Simulation summary

## CuIn2PSe2 (space group I-4m2)
HSE06 hybrid DFT results
calculated band gap: 0.78 eV

## Zr4Ga2S (space group C2/m), (20-3) surface
r2SCAN meta-GGA results
surface energy: 1.54 J/m²

## Fe5B2 (100) surface (space group C2/c)
r2SCAN+rVV10 results
surface energy: 2.92 J/m²

## Cs2AgTaTe4 (space group Fddd)
strained cells' levels (r2SCAN, without spin-orbit coupling) results
holes' deformation potential: 0.6 eV

## Mn3Fe13 (010) surface (space group Amm2)
r2SCAN meta-GGA results
surface energy: 2.25 J/m²

## CaLaGa3S7 (11-1) surface (space group P21)
r2SCAN+rVV10 results
surface energy: 0.63 J/m²

## Ba2ZnS3 (space group Pnma)
G₀W₀@r2SCAN (with r2SCAN's spin-orbit coupling added) results
calculated least direct gap by G0W0 with spin-orbit coupling: 3.50 eV
calculated excess of the least direct gap over the band gap by G0W0 with spin-orbit coupling: 0.00 eV

## Ag3In2GaSe6 (space group C2), temperature: 300
HSE06 hybrid DFT results
lattice thermal conductivity in its best direction at 300 K by the Boltzmann equation in HSE06: 1.19 W/(m K)
mean lattice thermal conductivity with one isotope of each element at 300 K by the Boltzmann equation in HSE06: 1.14 W/(m K)
share of the heat-carrying phonons' scattering that is by four-phonon collisions at 300 K by the Boltzmann equation in HSE06: 24.4 %
free path beyond which half of the heat is carried at 300 K by the Boltzmann equation in HSE06: 57.8 nm
lattice thermal conductivity along a at 300 K by the Boltzmann equation in HSE06: 1.15 W/(m K)
lattice thermal conductivity along b at 300 K by the Boltzmann equation in HSE06: 1.05 W/(m K)

## Zr3In (space group Pm-3m)
r2SCAN meta-GGA results
ratio of the second-greatest to the greatest of the three principal plasma energies: 1
share of sunlight that a flat surface absorbs: 38 %
transmittance of daylight through a film 10 nm thick: 21 %
plasmonic quality −ε1/ε2 at 633 nm: 0.07
reflectance at 633 nm: 56 %
contrast of the reflectance between polarisations at 633 nm: 0 points

## AgCd2GaS4 (space group Pmn21)
r2SCAN+rVV10 results
lattice thermal conductivity in its best direction at 300 K by the Boltzmann equation in r2SCAN: 1.89 W/(m K)

## Ag2SiF6 (silver hexafluorosilicate) (space group C2/m)
r2SCAN meta-GGA results
net magnetic moment: 0.00 μB per atom

## TlBa2FeO5 (space group Cmc21)
r2SCAN+U results
formation energy: -2.06 eV per atom

## CuCd4Se5 (space group I-4)
anisotropic Eliashberg theory in r2SCAN results
superconducting temperature by anisotropic Eliashberg theory in r2SCAN: 0.0 K

## hexagonal lithium peroxide
DD-RSH-CAM results
calculated band gap: 7.33 eV
experiment: optical gap = 3.0 eV (powder, 295 K, UV/Vis diffuse reflectance)

## Ta5Si3N (space group P63/mcm)
the Boltzmann equation for a metal (on r2SCAN's electron-phonon coupling, with PBEsol's spin-orbit correction) results
mean free path of electrons at 300 K in r2SCAN, with any correction for spin-orbit coupling: 5.4 nm
phonon-limited resistivity at 300 K in r2SCAN, with any correction for spin-orbit coupling: 40.96 μΩ cm
resistivity at 300 K of a square wire 8 nm wide in r2SCAN, with any correction for spin-orbit coupling: 39.0 μΩ cm
Drude lifetime of the electrons at 300 K in r2SCAN, with any correction for spin-orbit coupling: 9.7 fs
ratio of the highest to the lowest resistivity by direction in r2SCAN, with any correction for spin-orbit coupling: 1.95
phonon-limited resistivity at 300 K along the best direction in r2SCAN, with any correction for spin-orbit coupling: 27.67 μΩ cm

## Ti3SnO8 (space group P2)
HSE06, on the structure from r2SCANh results
electronic permittivity in HSE06: 5.29